Simulation summary

Compound; Space group; System; Functional; Remark; Calculated smallest valence-to-conduction band gap at the same k-point [eV]; measured
Cd2SeTe; Cm, No. 8; +1% biaxial strain in the (001) plane; HSE06@PBE; -; 1.129; -
Cd3Se2Te2Zn; Pm, No. 6; -0.75% biaxial strain in the (001) plane; HSE06; -; 1.376; -
AlTaO4; Cmmm; +1.8% shear strain between [100] and [001]; HSE06@PBE; -; 3.741; -
CaMg2Bi2; P-3m1; -; PBE; -; 0.561; -
CO4Si; I41md, No. 109; -1.2% uniaxial strain along [110]; HSE06@PBE; -; 7.129; -
rhombohedral BaTiO3; R3m; -; GW (G₀W₀@LDA); -; 4.788; BaTiO3 (tetragonal, P4mm): smallest direct gap = 3.05 eV (single crystal, 298 K, from k^2 extrapolation, optical absorption edge)
orthorhombic Cl2Pb; -; +3% biaxial strain in the (001) plane; PBE0@PBE; -; 5.645; unstrained Cl2Pb (orthorhombic, Pnma): band gap = 4.88 eV (298 K)
K2Li2AsBr; R3m; at 0.5 GPa; LDA; -; 0.243; -
antifluorite Rb2S; Fm-3m, No. 225; at 3 GPa; PBEsol+D3(BJ); -; 2.920; -
CdI2-type HfS2; -; -; LDA; -; 1.564; -
Ga5In3Se8; -; isolated sheet, +2% biaxial strain in its plane; r²SCAN+D3(BJ); -; 2.064; -
Mo3Se2Te6W; P3m1, No. 156; +0.75% uniaxial strain along [0001]; HSE06@PBE; -; 1.362; -
AlGa2N3; P63mc, No. 186; -; HSE06@PBE; -; 3.829; AlGa2N3 (alloy, P63mc): band gap = 4.09 eV (film, photoluminescence peak)
AgFSeSr; P4/nmm, No. 129; -; r2SCAN; -; 1.475; -
AsMg2RbS; I-4m2, No. 119; on the lattice of RbCd2AsS; r²SCAN0; -; 2.614; -
AsBi3Ca2Mg4; Cm, No. 8; -; PBE; -; 0.453; -
cubic BaO3Zr; -; started as R3m; PBEsol; -; 3.328; smallest direct gap = 5.3 eV (cubic perovskite, Γ-Γ)
MgO2Pb; -; isolated sheet, +3% biaxial strain in its plane; PBE0@PBE; -; 5.065; -
GeSi; P3m1, No. 156; at 4 GPa; HSE06; -; 1.274; -
Be2Cd2HgSe5; P3m1, No. 156; -; RPBE; -; 0.294; -
Si2N2O; Cmc21; +2% uniaxial strain along [100]; PBE0@PBE; -; 7.161; -
Br4Cu5F; I4/mmm, No. 139; at 3 GPa; r2SCAN; doubtful: the gap is so narrow that the bands may be crossed or inverted; 0.904; -
N8Si6Sr; Imm2, No. 44; -; PBE; -; 3.605; -
rocksalt BrRb; -; +1.5% biaxial strain in the (110) plane; PBE0@PBE; -; 5.997; unstrained BrRb (NaCl structure, Fm-3m): band gap = 7.2 eV